Computed values

HISS gives Br5Fr4Rb (No. 71) a calculated band gap of 5.5 eV. DFT-PBEsol predicts that Fe2RuNi2Cu (C2) has a density of 9.710 g/cm³, a mean distance to the nearest neighbour of 2.484 Å, a lattice constant a of 4.345 Å, a lattice constant b of 7.528 Å, a lattice constant c of 4.367 Å and a β of the conventional cell of 109.5 °. DFT-HSE06 gives Ge2PtZr2 (No. 12) a volume of 18 Å³/atom. SevenNet-0 (machine-learned potential) gives a neutral platinum-on-gold antisite defect (site 1 of 2) in Au2PtY (No. 119) (36-atom cell, from the pure elements) a formation energy of -0.4 eV. DFT-PBEsol gives the (001) surface of Ru3Rh2CoAl6 (Immm) (18.8 Å film) a surface energy of 2.5 J/m2. HSEsol gives a (1 1 0)-oriented FeMn4Ni5 surface (No. 12) (7.7 Å film) a work function of 3.9 eV. r²SCAN+rVV10 predicts that indium at the magnesium position (14-fold site) in AlMg5Pd (No. 123) (1 in 20) has a density of states within about 0.4 eV of the Fermi level of 0.322 states/eV per atom. DFT-PBEsol gives strontium at the lanthanum position in Ca2LaMg3 (No. 123) (1 in 4) a density of states within about 0.4 eV of the Fermi level of 0.941 states/eV per atom. DFT-HSE06 gives a (11-20)-oriented BaGePtSr surface (No. 160) (8.8 Å film) a work function of 2.7 eV. PET-OMat-S (machine-learned potential) gives Co3Pt4W2 (No. 12) (remark: without LO-TO splitting) a highest zone-center phonon of 222 cm-1. As measured, undoped Ba5Nb4O15 (P-3m1) has a band gap of 3.78 eV (powder, diffuse reflectance). DFT-PBEsol gives Ni substituting for Nb (3-fold site) in Ba5Nb4O15 (P-3m1) (1 in 4) (remark: doubtful) a calculated widest gap near the Fermi level of 1.117 eV. DFT-HSE06 predicts that lead at the aluminum position (next to 9 Al and 3 Cr) in Al5Cr (No. 15) (1 in 30) (remark: doubtful: it includes the strain energy of another functional's geometry) has a substitution energy of -0.2 eV. r²SCAN+D3(BJ) predicts that a (0 1 0)-oriented Cu2O3 surface (No. 43) (5.9 Å film) has a surface energy of 1.6 J/m2. optPBE-vdW predicts that MnMoNbTa (No. 216) has a density of states within about 0.4 eV of the Fermi level of 0.717 states/eV per atom. DFT-PBEsol gives a neutral Ru-on-Pt antisite (5-fold site) in Ca2RuPt3Si4 (P-4m2) (30-atom cell, from the pure elements) a formation energy of 1.3 eV. B3PW91 gives cobaltkieserite (CoH2O5S) a calculated widest gap near the Fermi level of 4.551 eV, a calculated gap between filled and empty levels of 4.551 eV and a largest spin moment on one atom of 2.738 μB.